{"compound": "NbVCo₆", "space_group": "R3m, #160", "method": "DFT (PBE)", "largest atomic spin magnetic moment [μB]": 0.010}
{"compound": "ilmenite TiFeO3", "space_group": "R-3", "system": "-2.4% biaxial strain in the (0001) plane", "experiment": "unstrained TiFeO3 (R-3): volume 10.53 Å³/atom (diffraction)", "method": "MACE-MPA-0 (machine-learned potential)", "volume per atom [Å³ per atom]": 10.8}